Calculated properties

DFT-HSE06 predicts that InPd₂Zr₂P [I4̄2d, No. 122] (+2.25% biaxial strain parallel to (100), zero out-of-plane strain) has a calculated E_gap of 0.58 eV. HSE06+D3 gives carbon disulphide [P4₂/mnm, No. 136] (at a pressure of 6 GPa) a calculated E_gap of 2.59 eV. rVV10 predicts that CoPt5Zn4 [P4/mmm] has a calculated E_gap of 0.00 eV. DFT-HSE06 predicts that WAlO4 [Cmmm] (-0.75% biaxial strain in the (001) plane) has a calculated E_gap of 0.00 eV. r²SCAN+rVV10 predicts that Pb₃Sb₂O₈ [C2/m, No. 12] (+3% biaxial strain parallel to (001), zero out-of-plane strain) has a calculated E_gap of 2.35 eV. HSE06+D3(BJ) predicts that tantalum(IV) telluride [R3m, No. 160] (at a pressure of 6 GPa) has a calculated E_gap of 0.00 eV. Measurements on TaTe2 (C2/m) at ambient pressure find a band gap of 0 eV (metallic, no gap). HISS+SOC gives InAu₆Sb [Pmm2, No. 25] a calculated E_gap of 0.00 eV. BLYP gives Ti4CoCu3 [Pmm2] (on the lattice of Sc4CoCu3) a calculated E_gap of 0.00 eV. HSEsol predicts that Ni₁₂Ti₂Si₇ [P3̄, No. 147] has a calculated E_gap of 0.00 eV. DFT-PBEsol predicts that TiVO4 [Pmc21] (+1.5% biaxial strain in the (001) plane, other dimensions held) has a calculated E_gap of 0.00 eV. TPSSh gives MnI2 [C2/m] a calculated E_gap of 2.75 eV. In the lab, MnI2 (P-3m1) shows a band gap of 4.4 eV (film, 1 layer, scanning tunnelling microscopy and spectroscopy). optB86b-vdW gives NiCo [C2/m, No. 12] a calculated E_gap of 0.00 eV. DFT-r2SCAN predicts that Cd2LuPt [Cmcm] (on the lattice of Cd2LaPt) has a calculated E_gap of 0.00 eV. DFT-HSE06 gives LuYN₂ [P3̄m1, No. 164] (at a pressure of 8 GPa) a calculated E_gap of 0.87 eV. DFT-HSE06 predicts that Sc₄SbTe₄ [C2/m, No. 12] (uniaxially strained by +1% along [001]) has a calculated E_gap of 0.00 eV. HSEsol predicts that a freestanding sheet of Sn₂S₃Se has a calculated E_gap of 1.80 eV. DFT-HSE06 gives FeRuBi₂O₆ [P4/mmm, No. 123] (at a pressure of 20 GPa) a calculated E_gap of 0.00 eV. DFT-PBEsol gives Y₂SeH₄ [R3̄m, No. 166] (keeping the La₂SeH₄ lattice) a calculated E_gap of 1.12 eV. WC gives Y6As2SbBi3 [C2/m] (-4.5% uniaxial strain along [100]) a calculated E_gap of 0.00 eV. DFT-HSE06 predicts that Au₂Rb₂SeS₅ [C2, No. 5] has a calculated E_gap of 2.84 eV. DFT-r2SCAN predicts that CuNiLa₂ [P2₁/m, No. 11] has a calculated E_gap of 0.00 eV. evGW0@r²SCAN gives Al₃InBP₅ [Cm, No. 8] a calculated E_gap of 1.89 eV. AM05 predicts that WInO4 [Cmmm] (-2% uniaxial strain along [010]) has a calculated E_gap of 0.00 eV. SCAN+rVV10 gives CuCo [Pm3̄m, No. 221] (at a pressure of 10 GPa) a calculated E_gap of 0.00 eV.